2H-SiC (space group P63mc) was studied in DFT (PBE), where its volume equals 10.5 Å³/atom. In experiments on it, the volume is 10.34 Å³/atom (diffraction). Within LAK, ordered Ta0.5Nb0.5As0.5P0.5 (space group #44) (-3.6% (010) biaxial strain) is found to have a volume of 16.4 Å³/atom. Within MACE-MPA-0 (machine-learned potential), ordered Zr0.5Hf0.5GeSi (space group #5) is found to have a volume of 17.1 Å³/atom. Cd6S2Se3Te (space group #156) was studied in Stillinger-Weber (force field), where its volume equals 27.6 Å³/atom. Within r2SCAN+rVV10, ordered As2S1.5Te1.5 (space group #12) is found to have a volume of 24.9 Å³/atom. CoCu (space group #164) was studied in MEAM (force field), where its volume equals 11.5 Å³/atom. Within SevenNet-0 (machine-learned potential), ordered InP0.75As0.25 (space group #166) is found to have a volume of 21.7 Å³/atom. Within DFT (PBEsol), ordered CuIn0.75Al0.25O2 (space group #10) (uniaxial strain ∥ [001]: +0.5%) is found to have a volume of 12.7 Å³/atom. Within r2SCAN+rVV10, AlOCl (space group #59) is found to have a volume of 14.6 Å³/atom. In the lab, AlOCl (Pmmn) shows a volume of 16.71 Å³/atom (diffraction). BiS2 (space group C2/m) (+2% biaxial strain in the (001) plane) was studied in PBE+D3(BJ), where its volume equals 23.8 Å³/atom. Within PET-OMAD-S (machine-learned potential), SnC2Si9 (space group P3) (-2% biaxial strain in the (0001) plane) is found to have a volume of 16.5 Å³/atom. Within DFT (r2SCAN), bcc Sb is found to have a volume of 26.9 Å³/atom. When Sb (R-3m) is measured, the volume is 30.14 Å³/atom (diffraction).